DFT results

Q: What does MACE-MPA-0 (machine-learned potential) give for Mg2Zn3S4Se (Cm, #8) (remark: without LO-TO splitting)?
A: The highest-frequency Γ mode without LO–TO splitting is 342 cm^-1.

Task: estimate the hybrid DFT (HSE06) result for the (11-20) surface of NiPtO3 (R-3) (10.3 Å film) (remark: not the ground state; doubtful).
Answer: ionization potential (IP) 6.99 eV

Q: What does PET-OMAD-S (machine-learned potential) give for Hg substituting for Au (Hg_Au) (site 1 of 2) in La2Au3Ag (Fmmm, #69) (on 1 of 18 sublattice sites) (remark: doubtful: it relaxed to a cell whose proportions differ from the given one's by over 8%)?
A: The substitutional energy is 0.10 eV.

Q: What does DFT (PBEsol) give for a neutral As vacancy (V_As) (site 1 of 2) in Ga6AlP5As2 (Cm, #8) (42-atom simulation cell) (remark: doubtful)?
A: The net magnetic moment of the simulation cell (spin only) is 0.193 μB and the largest local magnetic moment (spin contribution) is 0.027 μB.

Q: What does hybrid DFT (HSE06) give for CaZnTeO5 (C2/c, #15)?
A: The computed largest spacing between adjacent energy levels near the Fermi level is 3.821 eV and the computed HOMO-LUMO energy gap ΔE_HL is 3.821 eV.

Task: estimate the hybrid DFT (HSE06) result for MgCr5TeSe7 (R3m, #160).
Answer: largest local magnetic moment (spin contribution) 3.654 μB

Q: What does EAM (force field) give for the (010) surface plane of Ti2TaMo6 (C2/m, #12) (d_slab = 13.2 Å)?
A: The surface energy is 2.20 J/m².

Q: What does DFT-LDA give for As substituting for S (As_S) (site 3 of 3) in Sn2S3Se (Cm, #8) (8.33% As-doped)?
A: The net magnetic moment of the simulation cell (spin only) is 0.999 μB and the largest local magnetic moment (spin contribution) is 0.407 μB.

Q: What does PET-OMat-S (machine-learned potential) give for CuFeSb (P4/nmm, #129)?
A: The G_VRH is 43.07 GPa, the polycrystalline Young's modulus (Hill) is 111.8 GPa, the elastic constant C11 is 138.2 GPa, the elastic constant C12 is 87.08 GPa, the elastic constant C13 is 54.71 GPa and the elastic constant C33 is 160.7 GPa.

Q: What does hybrid DFT (HSE06) give for the (110) surface plane of Pd5Cu4 (I4/mmm, #139) (d_slab = 5.7 Å)?
A: The computed E_gap is 0.00 eV.

Task: estimate the GFN1-xTB (tight binding) result for Al substituting for Ti (Al_Ti) in TiS (P-6m2, #187) (on 1 of 18 sublattice sites).
Answer: mean density of states in a window of roughly ±0.4 eV centred on E_F 2.679 states/eV per atom

Q: What does BEEF-vdW give for HfZrTa2Si2 (I4mm, #107)?
A: The ΔH_f is -0.67 eV/atom.

Task: estimate the SG4 result for the (100) surface of NaPSe3 (P-1) (11.8 Å film) (remark: doubtful: it includes the strain energy of another functional's geometry).
Answer: surface energy 0.10 J/m²

Task: estimate the DFT (r2SCAN) result for a neutral Ta-on-Ti antisite defect (Ta_Ti) in TiTa5Pt2 (P-4m2, #115) (32-atom simulation cell).
Answer: mean density of states in a window of roughly ±0.4 eV centred on E_F 0.826 states/eV per atom

Task: estimate the hybrid DFT (HSE06) result for CaPd4Ga6 (P-6m2, #187).
Answer: mean density of states in a window of roughly ±0.4 eV centred on E_F 0.296 states/eV per atom, G_VRH 24.71 GPa, polycrystalline Young's modulus (Hill) 68.72 GPa, elastic constant C11 126.4 GPa, elastic constant C12 86.35 GPa and elastic constant C13 95.53 GPa

Task: estimate the HSE06+D3 result for a two-dimensional (2D) nanosheet of ScAgP2Se6 (P-31c, #163) (1 monolayer).
Answer: cleavage energy 0.21 J/m²

Q: What does DFT-LDA give for the (010) surface of Ga2AlB2P5 (Cm) (3.5 Å film)?
A: The ionization potential (IP) is 5.80 eV.

Q: What does r²SCAN+D3(BJ) give for Cd2Hg2S2SeTe (Amm2, #38) (remark: doubtful: it includes the strain energy of another functional's geometry)?
A: The mixing enthalpy with respect to Amm2 Cd4S2SeTe and Amm2 Hg4S2SeTe is 4.116 meV/atom.

Task: estimate the r²SCAN+SOC result for Si substituting for Ge in TaGe (P213) (1 in 16) (remark: doubtful: it includes the strain energy of another functional's geometry).
Answer: substitutional energy -0.26 eV

Q: What does DFT (r2SCAN) give for anatase HfO2?
A: The length of lattice vector a is 3.979 Å, the c is 10.47 Å, the ρ is 8.431 g/cc, the mean distance to the closest neighbouring atom is 2.051 Å and the separation of the closest pair of atoms is 2.051 Å.
In experiments on HfO2 (tetragonal, P42/nmc), the density is 10.01 g/cm³ (high-temperature phase).

Task: estimate the DFT-LDA result for a two-dimensional (2D) nanosheet of Bi2Te3.
Answer: CBM depth below vacuum 4.44 eV

Q: What does DFT (r2SCAN) give for YIrSi (Pnma)?
A: The length of lattice vector a is 6.850 Å, the b is 4.218 Å, the c is 7.437 Å, the ρ is 9.557 g/cc, the mean distance to the closest neighbouring atom is 2.615 Å and the separation of the closest pair of atoms is 2.458 Å.
When it is measured, a = 6.788, b = 4.183, c = 7.464 Å (Guinier powder X-ray diffraction, on the paper's own axes).

Q: What does PET-OMat-S+D3(BJ) (machine-learned potential) give for Hf2Pt3S7Se3 (Cm, #8)?
A: The G_VRH is 25.05 GPa, the polycrystalline Young's modulus (Hill) is 62.12 GPa and the VRH Poisson's ratio is 0.240.

Task: estimate the DFT (PBEsol) result for the neutral vanadium self-interstitial in Zr3Ti3V4Si6 (Amm2, #38) (32-atom simulation cell).
Answer: mean density of states in a window of roughly ±0.4 eV centred on E_F 0.624 states/eV per atom

Task: estimate the DFT (r2SCAN) result for a neutral In vacancy (V_In) in KInH (R-3m, #166) (24-atom simulation cell).
Answer: mean outward relaxation of the nearest neighbours around the defect 0.363 Å and largest displacement of a host atom 0.410 Å

Task: estimate the hybrid DFT (HSE06) result for Ge substituting for N (Ge_N) in MnCN2 (R-3m, #166) (on 1 of 16 sublattice sites) (remark: doubtful: it includes the strain energy of another functional's geometry).
Answer: substitutional energy 5.37 eV

Q: What does HSE03 give for a sheet of Ag2TcBr6 (R-3) (2 layers)?
A: The workfunction is 6.42 eV.

Q: What does SevenNet-0+D3(BJ) (machine-learned potential) give for Pd substituting for Co (Pd_Co) in Mn2CoAl (F-43m, #216) (on 1 of 8 sublattice sites)?
A: The substitutional energy is -0.01 eV.

Q: What does DFT (PBEsol) give for the (11-20) surface plane of Au3Ag (P-6m2, #187) (d_slab = 8.6 Å)?
A: The mean density of states in a window of roughly ±0.2 eV centred on E_F is 0.344 states/eV per atom.

Q: What does hybrid DFT (HSE06) give for the (010) surface of K2PdS2 (Cmc21) (5.7 Å film)?
A: The surface energy is 0.35 J/m².

Task: estimate the DFT (PBEsol) result for Sc substituting for Nb in Hf2NbC3 (P-3m1) (1 in 4).
Answer: substitutional energy -0.18 eV

Q: What does MACE-MPA-0 (machine-learned potential) give for the (010) surface of LaAuS2 (C2/m) (9.2 Å film)?
A: The surface energy is 0.46 J/m².